LDA gives GaAl2Sb3 [P3m1] a bulk modulus K of 56 GPa.

When In (I4/mmm) is measured, the volume is 26.02 Å³/atom (diffraction). PBE predicts that In [Im-3m, no. 229] has a cell volume per atom of 28 Å³/atom.